First-principles data

With DFT-HSE06, we obtain for orthorhombic ordered Hf0.75Ti0.25O2 (Pmmm, no. 47) (at 1.5 GPa) a calculated energy band gap of 3.10 eV.

Calculations on triclinic C36H30N4 (P-1, no. 2) with HSE06+D3(BJ) (remark: doubtful: the cell isn't fully relaxed) yield a calculated energy band gap of 1.12 eV.

Calculations on Si3N (Cmmm) (at 3 GPa) with HSEsol yield a calculated energy band gap of 0.00 eV.

With DFT-HSE06, we obtain for rhombohedral CoBaSe2O8 (R-3, no. 148) (spins parallel) a calculated energy band gap of 3.88 eV.

With DFT (LDA), we obtain for TiVPd4 (C2/m) a calculated energy band gap of 0.00 eV.

Calculations on tetragonal HfCdN2 (I41/amd, no. 141) (on the lattice of MgHfN2) with TASK yield a calculated energy band gap of 1.30 eV.

With DFT-HSE06, we obtain for Pb2SiO4 (Pnma) a calculated energy band gap of 4.34 eV.

With evGW0@r2SCAN, we obtain for monoclinic ferrocene (C10H10Fe) (at 2 GPa) a calculated energy band gap of 4.97 eV.

Calculations on trigonal Ti2TaSiC4 (P3m1, no. 156) (-4.5% biaxial strain in the (10-10) plane, other dimensions held) with DFT (LDA) yield a calculated energy band gap of 0.00 eV.

With HSEsol, we obtain for LaN2 (Fm-3m) a calculated energy band gap of 0.00 eV.

With MS1, we obtain for tetragonal Al2CoIr (P4/mmm, no. 123) (+2% biaxial strain in the (001) plane) a calculated energy band gap of 0.00 eV.

With mBEEF, we obtain for monoclinic Ga2InAg3Se6 (C2/m, no. 12) (+4.5% uniaxial strain along [100]) a calculated energy band gap of 0.00 eV.

With DFT-HSE06, we obtain for tetragonal HgLiTlTe2 (I-4m2, no. 119) a calculated energy band gap of 1.32 eV.

Calculations on orthorhombic Ni3Zr2 (Cmce, no. 64) with DFT-HSE06 yield a calculated energy band gap of 0.00 eV.

Calculations on orthorhombic V2MgS4 (Pnnm, no. 58) (on the lattice of MgNb2S4) with DFT-r2SCAN yield a calculated energy band gap of 0.24 eV.

With DFT-r2SCAN, we obtain for GaAsO4 (P21/c) a calculated energy band gap of 1.80 eV.

Calculations on Mg3Pt2In2 (R-3m) with r2SCAN+rVV10 yield a calculated energy band gap of 0.00 eV.

Calculations on trigonal In4NPSb2 (P3m1, no. 156) with TASK yield a calculated energy band gap of 0.00 eV.

With SCAN+rVV10, we obtain for tetragonal PtCePO (P4/nmm, no. 129) (at 4 GPa) a calculated energy band gap of 0.00 eV.

With MN15, we obtain for trigonal AlGa7Te3Se5 (P3m1, no. 156) a calculated energy band gap of 2.40 eV.

Calculations on monoclinic InSbTe2 (C2/m, no. 12) (at 2 GPa) with DFT-r2SCAN yield a calculated energy band gap of 0.36 eV.

With DFT-HSE06, we obtain for tetragonal CdCuAgSiS4 (I-4, no. 82) a calculated energy band gap of 2.18 eV.

Calculations on trigonal Mn6CN2 (P-31m, no. 162) (at 10 GPa) with DFT-HSE06 yield a calculated energy band gap of 0.00 eV.

Calculations on cubic Zn3BeS4 (P-43m, no. 215) with HSEsol yield a calculated energy band gap of 3.98 eV.

With DFT-r2SCAN, we obtain for tetragonal InPtNiMg (P4/mmm, no. 123) a calculated energy band gap of 0.00 eV.

With DFT-HSE06, we obtain for Mg2AlSi2 (Immm) (-1.6% uniaxial strain along [010]) a calculated energy band gap of 0.00 eV.

Calculations on orthorhombic Al3Fe5 (Cmmm, no. 65) (+1.5% uniaxial strain along [001]) with DFT-HSE06 yield a calculated energy band gap of 0.00 eV.

With BEEF-vdW, we obtain for orthorhombic AlZnSr6 (Cmmm, no. 65) a calculated energy band gap of 0.00 eV.

Calculations on WO3 (Pm-3m) (at 10 GPa) with DFT-PBEsol yield a calculated energy band gap of 0.65 eV. Experimentally, WO3 (P21/c) at ambient pressure has a band gap of 2.7 eV.

With DFT-PBEsol, we obtain for monoclinic Ti4K2O9 (C2/m, no. 12) (at 8 GPa) a calculated energy band gap of 3.22 eV. Experimentally, Ti4K2O9 (C2/m) at ambient pressure has a band gap of 3.54 eV (optical absorption edge).

With DFT-HSE06, we obtain for tetragonal CoPtGeSi (P4mm, no. 99) a calculated energy band gap of 0.00 eV.

With r2SCAN+rVV10, we obtain for orthorhombic Ga2Fe3Si4 (Cmcm, no. 63) (on the lattice of Fe3Al2Si4) a calculated energy band gap of 0.00 eV.